Calculated properties

crystal  symmetry  case  functional  remark  WF [eV]  measured
PbZrS₂F₂  -  neutral point defect Pb_Zr in a sheet, 24 atoms/cell  PBE  doubtful  6.91  -
Ir₂B₃  C2/m, #12  (100) surface, thickness t = 5.2 Å  r2SCAN  -  5.63  -
WReB  Fmmm, #69  (110) surface, thickness t = 6.1 Å  PBE  -  4.41  -
W  -  (110) surface, thickness t = 11.2 Å  SCAN  -  4.87  work function = 5.25 eV ((110) face, clean surface)
EuGe2-type BaSi₂  -  (112̄0) surface, thickness t = 6.1 Å  RPBE+D3  -  3.10  -
PdTa₂S₃Se₃  -  atomically thin sheet  LDA  doubtful  5.63  -
delafossite PdCoO₂  -  (101̄0) surface, thickness t = 4.1 Å  r2SCAN  -  5.82  PdCoO2 (R-3m): work function = 7.8 eV (single crystal, (0001) face, scanning tunnelling microscopy)
IrTe₂  C2/m, #12  (010) surface, thickness t = 8.0 Å  PBE  -  4.75  IrTe2 (P-3m1): work function = 5.3 eV (single crystal, (001) face, 298 K, photoemission secondary-electron edge)
Au  -  (111)-oriented slab, approximately 12 Å thick, with Pt on the outermost Au sites  PBEsol  -  5.95  -
VSe₂  -  point defect As_Se in a sheet, dopant: As, 7.14%  PBEsol  doubtful  5.17  -
B20 PtAl  -  (001) surface, thickness t = 9.8 Å  r2SCAN  -  4.55  -
TaNb  Cmmm, #65  (010) surface, thickness t = 11.6 Å  PBEsol  -  4.74  -